Calculated properties

rock-salt sodium chloride / r2SCAN0 / average volume per atom 22 Å3/atom [expt.: volume 22.43 Å³/atom (298 K, diffraction)]
Lu3SnN (space group Pm-3m) / DFT (PBE) / average volume per atom 20 Å3/atom
RbNi4As2 (space group R-3m) / r2SCAN meta-GGA / average volume per atom 17 Å3/atom
rock-salt cesium hydride / r2SCAN+rVV10 / average volume per atom 31 Å3/atom [expt.: volume 32.40 Å³/atom (diffraction)]
rhenium tetrafluoride (space group C2/m) / r2SCAN meta-GGA / average volume per atom 15 Å3/atom
sodium aluminum molybdate (space group P-3m1) / r2SCAN meta-GGA / average volume per atom 14 Å3/atom [expt.: NaAlMo2O8 (C2/c): volume 14.07 Å³/atom (diffraction)]
PbBiInTe4 (space group P3m1) / r2SCAN+rVV10 / average volume per atom 36 Å3/atom
NaBiS2 (space group R-3m) / r2SCAN meta-GGA / average volume per atom 24 Å3/atom